First-principles data

formula & symmetry & system & theory & remark & result & measured \\
\hline
Li2FeCuO4 & I-4m2 & -1.5% uniaxial strain along [001] & PBEsol & - & lattice constant a 4.049 Å; lattice constant c 8.159 Å; density 4.896 g/cm³; mean distance to the nearest neighbour 1.935 Å; shortest distance from Fe to its first shell of neighbours 1.830 Å; longest distance from Fe to its first shell of neighbours 2.026 Å & - \\
Pb2RuTiO6 & I4/m, tetragonal & - & LDA & - & net moment 0.00 μB per atom & - \\
CuIn2SnO6 & P-6m2, hexagonal & - & r²SCAN & - & density of states within about 0.2 eV of the Fermi level 0.092 states/eV per atom; spin polarisation near the Fermi level -54.11 %; largest spin moment on one atom 0.720 μB & - \\
Cu3In5Sn3Sb & Amm2 & - & r2SCAN+D3(BJ) & - & density of states within about 0.4 eV of the Fermi level 0.373 states/eV per atom & - \\
hexagonal sodium antimonide & - & (0001) in-plane biaxial strain of -1.5% & WC & - & computed band gap 0.49 eV & Na3Sb (hexagonal, Na3As type, P63/mmc): band gap 1.1 eV (n-type) \\
Sr2NbRuO6 & C2/m & - & PBEsol & - & density 6.258 g/cm³; mean distance to the nearest neighbour 2.097 Å; lattice constant a 9.675 Å; lattice constant b 5.576 Å; lattice constant c 5.618 Å; β of the conventional cell 125.5 ° & - \\
B2NP & P-3m1 & - & GFN1-xTB (tight binding) & - & density of states within about 0.2 eV of the Fermi level 0.128 states/eV per atom & - \\
VSi3C4 & P3m1, trigonal & - & PBE & - & density of states within about 0.2 eV of the Fermi level 0.238 states/eV per atom; spin polarisation near the Fermi level -16.43 %; largest spin moment on one atom 0.548 μB & - \\
Rb2CuSbCl6 & Fm-3m, cubic & - & HSEsol & - & computed smallest direct gap 2.912 eV & - \\
cubic hafnium(IV) nitride & - & - & GLLB-SC & - & hole mass (harmonic mean over directions) 0.505 m_e & - \\
Si5C4Ge & Cm, monoclinic & shear strain of +6.75% between the [100] and [010] directions & PBEsol & - & density of states within about 0.2 eV of the Fermi level 0.109 states/eV per atom & - \\
MgHgCd3S5 & R3m, rhombohedral & - & PBEsol & - & hole mass (harmonic mean over directions) 0.273 m_e & - \\
Nb2WMoS8 & Cm, monoclinic & -4.5% uniaxial deformation along [001] & PBE+D3(BJ) & doubtful & density of states within about 0.4 eV of the Fermi level 0.450 states/eV per atom & - \\
FePtPdNi & Pmmm, orthorhombic & - & PBEsol & - & volume 13.0 Å³ per atom & - \\
PtSiCSn & P3m1 & +1.5% biaxial strain in the (0001) plane & rev-vdW-DF2 & - & strain normal to the (0001) plane -0.866 % & - \\
Co3GaN & Pm-3m, cubic & - & PET-OMat-S (machine-learned potential) & - & bulk modulus 187 GPa & - \\
Ti3Nb3C4Si2 & P3m1, trigonal & - & LDA & - & density of states within about 0.4 eV of the Fermi level 0.401 states/eV per atom & - \\
Sn2PbSi5 & Cmm2 & - & PBE & - & density of states within about 0.2 eV of the Fermi level 0.071 states/eV per atom & - \\
B2 AlPd & Pm-3m, cubic & - & revPBE & - & density of states within about 0.2 eV of the Fermi level 0.325 states/eV per atom & - \\
AlBPSb & R3m, rhombohedral & - & HSE06@PBE & - & computed band gap 1.33 eV & - \\
Ba2SbTaO6 & P4/mmm & - & MACE-MPA-0 (machine-learned potential) & - & bulk modulus 111 GPa & - \\
Au6GaAlF12 & R-3m, rhombohedral & - & PET-MAD-S 1.6 (machine-learned potential) & - & energy of formation -1.52 eV per atom & - \\
NaAgHgTe2 & P-4m2, tetragonal & - & PBE+D3(BJ) & - & volume 29.9 Å³ per atom & - \\
NbMo & R-3m, rhombohedral & - & PBE & - & volume 17.3 Å³ per atom & - \\
Li2AgAl & Fm-3m & - & PBE & - & bulk modulus 44 GPa & - \\
NaCuSe & P4/nmm, tetragonal & +2% uniaxial deformation along [110] & PBEsol & - & mean transverse strain -0.664 % & - \\
LiLaSn2O6 & P4/mmm & - & PBE & - & mean electron mass 0.21 electron masses & - \\
Sc2RuFeO6 & Pmm2, orthorhombic & - & PBE & doubtful & net moment 0.33 μB per atom & - \\
TiNbAl4 & Amm2, orthorhombic & - & PET-OMAD-S (machine-learned potential) & - & shear modulus (Hill average) 70.99 GPa; Young's modulus (Hill average) 175.1 GPa & - \\
anti-NiAs-type niobium mononitride & - & initial structure: NiAs type & r²SCAN & - & density of states within about 0.2 eV of the Fermi level 0.296 states/eV per atom; mean Fermi velocity 4.197 10⁵ m/s; shear modulus (Hill average) 176.4 GPa; Young's modulus (Hill average) 447.6 GPa; elastic constant C11 467.6 GPa; elastic constant C12 279.0 GPa & NbN (hexagonal epsilon, P63/mmc): shear modulus 201 GPa (ceramic, 300 K, ultrasonic measurements); NbN (hexagonal): Young's modulus 480 GPa \\
Ag4FCl3 & P4/mmm, tetragonal & (110) in-plane biaxial strain of +1% & HSE06@PBE & - & computed smallest direct gap 3.654 eV & - \\
Na6Mn2FeO6 & C2/c & - & PBE+U & - & largest spin moment on one atom 4.500 μB & - \\